tetragonal BaYMn₄P₄ [P4/mmm] by PBEsol (remark: without LO-TO splitting) -> ω_max(Γ) 415 cm^-1
tetragonal AuCu₄ [I4/mmm] by PBEsol (remark: without LO-TO splitting) -> ω_max(Γ) 245 cm^-1
Li4Au3Sb [I4/mmm] by PBEsol (remark: without LO-TO splitting) -> ω_max(Γ) 387 cm^-1
C2H7ClN4O5 [P21/c], at 6 GPa by PET-OMat-S+D3(BJ) (machine-learned potential) (remark: without LO-TO splitting) -> ω_max(Γ) 3578 cm^-1
tetragonal HfRhIn₅ [P4/mmm] by HSE06 (remark: without LO-TO splitting) -> ω_max(Γ) 197 cm^-1
tetragonal La₂Ru₃CoIn₄ [P4̄m2] by PET-OMat-S (machine-learned potential) (remark: without LO-TO splitting) -> ω_max(Γ) 246 cm^-1
tetragonal MnIn₂ [P4/mmm] by PBEsol (remark: without LO-TO splitting) -> ω_max(Γ) 248 cm^-1
hexagonal Hf₂CAs [P6₃/mmc] by optPBE-vdW (remark: without LO-TO splitting) -> ω_max(Γ) 506 cm^-1
tetragonal K₅AuO₂Se [P4/mmm] by MACE-MPA-0 (machine-learned potential) (remark: without LO-TO splitting) -> ω_max(Γ) 567 cm^-1
zinc-blende gallium nitride [F4̄3m], -1.6% [110] uniaxial strain by PBEsol (remark: without LO-TO splitting) -> ω_max(Γ) 548 cm^-1; vs expt.: unstrained GaN (F-43m): highest zone-centre phonon 552 cm⁻¹
tetragonal HfCu₂Zn [P4/mmm] by MACE-MPA-0 (machine-learned potential) (remark: without LO-TO splitting) -> ω_max(Γ) 145 cm^-1
AlPS2Se2 [P1] by PET-OMat-S (machine-learned potential) (remark: without LO-TO splitting) -> ω_max(Γ) 500 cm^-1
rhombohedral Co₄Fe [R3̄m] by MACE-MPA-0 (machine-learned potential) (remark: without LO-TO splitting) -> ω_max(Γ) 222 cm^-1
monoclinic Mn₃Fe₄Co [P2/m] by MEAM (force field) (remark: without LO-TO splitting) -> ω_max(Γ) 284 cm^-1
tetragonal Ca₇Sb₃O₂ [I4/mmm] by PBEsol (remark: without LO-TO splitting) -> ω_max(Γ) 333 cm^-1
tetragonal ordered Ga₀.₈Al₀.₂As [I4̄], (001) plane strained biaxially by +1.5% by r2SCAN (remark: without LO-TO splitting) -> ω_max(Γ) 345 cm^-1